1. In2GaAlO6 [Cm], +1.6% uniaxial strain along [010]: HSE06@PBE theoretical Eg 3.12 eV
2. VSnS4 [Cmmm]: PBEsol unit cell dimension a 8.042 angstrom, length of lattice vector b 8.058 angstrom, c-axis lattice parameter 3.733 angstrom, ρ 4.089 g/cm³, mean nearest-neighbour distance 2.373 angstrom, shortest Sn nearest-neighbour distance 2.519 angstrom
3. h-WO3 [P6/mmm], under 8 GPa: PBEsol mean atomic volume 14.3 Å³/atom [experiment: WO3 (P6/mmm) at ambient pressure: volume 14.99 Å³/atom (diffraction)]
4. orthorhombic Ge3Si3N8 [Imm2], ε_[100] = -3%, uniaxial: PBE longest Ge bond length in the first coordination shell 2.030 angstrom, mean ε_trans 0.528 %
5. cubic NbFeCoSi [F-43m], ε_[110] = +3%, uniaxial: LDA magnetization M 0.49 μB per atom
6. monoclinic Y2Cl3 [C2/m], under biaxial strain of +2.4% in the (001) plane: PBE mean atomic volume 28.1 Å³/atom
7. trigonal KAuSeO6 [P312]: SevenNet-0 (machine-learned potential) ΔEf -0.56 eV atom⁻¹
8. Na2Li2VO4 [Cmcm]: PBE+U unit cell dimension a 9.146 angstrom, length of lattice vector b 7.933 angstrom, c-axis lattice parameter 6.331 angstrom